| formula | symmetry | case | method | remark | result | experimental value |
|---|---|---|---|---|---|---|
| OsTe2 | Pa-3 | - | DFT (PBE) | - | energy of formation -0.06 eV/atom | - |
| NaCl-type CaTe | - | - | HSEsol | - | isotropic shear modulus 26.7 GPa; isotropic Young's modulus 65.8 GPa; isotropic Poisson's ratio 0.233; elastic constant C11 94.3 GPa; elastic constant C12 14.6 GPa; elastic constant C13 14.6 GPa | - |
| KVO₃ | Pbcm | - | r2SCAN0 | - | theoretical band gap 5.88 eV | band gap 3.1 eV (powder, 295 K, diffuse reflectance) |
| chalcopyrite CuAlS₂ | - | with r2SCAN cell and atomic positions | LC-ωPBE | - | theoretical band gap 7.92 eV | band gap 3.5 eV (chalcopyrite, direct) |
| Cs₂Ba₃(P₂O₇)₂ | P2₁2₁2₁ | - | HSE06+D3 | - | theoretical least direct gap 6.77 eV | - |
| full-Heusler Pd₂HfIn | - | - | MACE-MPA-0 (a learned potential that was trained on PBE), at its own relaxed structure and not DFT's | - | volume 17.9 Å³/atom | - |
| stannite Cu2CdSnSe4 | I-42m | - | LAK | - | energy of formation -0.49 eV/atom | - |
| MoI2 | Cmce | - | PBE0 | it relaxed far from the starting structure | energy of formation -0.52 eV/atom | formation enthalpy -105 kJ/mol, or -0.363 eV/atom |
| NaV2O5 | Pmmn | - | B3LYP | - | theoretical least direct gap 1.91 eV | optical gap 0.9 eV (single crystal, 300 K, ellipsometry) |
| CuH | P6₃mc | - | BEEF-vdW | - | isotropic shear modulus 29.6 GPa; isotropic Young's modulus 80.5 GPa; isotropic Poisson's ratio 0.358; elastic constant C11 134 GPa; elastic constant C12 74.5 GPa; elastic constant C13 75.3 GPa | - |
| NaYbS2 | R-3m | - | vdW-DF-cx | - | volume 21.8 Å³/atom | volume 21.68 Å³/atom (293 K, diffraction) |
| Pb₇Bi₄Se₁₃ | C2/m | - | HSEsol | - | lattice constant a 13.978 Å; lattice constant b 4.196 Å; lattice constant c 23.470 Å; cell angle β 96.71 degrees | a = 13.991, b = 4.262, c = 23.432 Å (300 K, on the paper's own axes) |
| tolbachite (CuCl2) | C2/m | - | r2SCAN+D3 | - | energy of formation -0.77 eV/atom | formation enthalpy -220.1 kJ/mol, or -0.7604 eV/atom (298 K) |
| double perovskite Ba₂CoWO₆ | - | - | RPBE | of the electrons alone, at long wavelengths | refractive index 2.57; birefringence 0.000 | - |
| Cu3N | Pm-3m | - | DFT-LDA | the highest polar mode's; the same as its TO mode, since it is a metal in this method | LO phonon at Γ 703 cm⁻¹ | - |
| Hg₃Se₂Br₂ | C2/m | cell and ions relaxed in r2SCAN+rVV10 | hybrid DFT (HSE06) | - | theoretical band gap 2.32 eV | band gap 2.22 eV (direct) |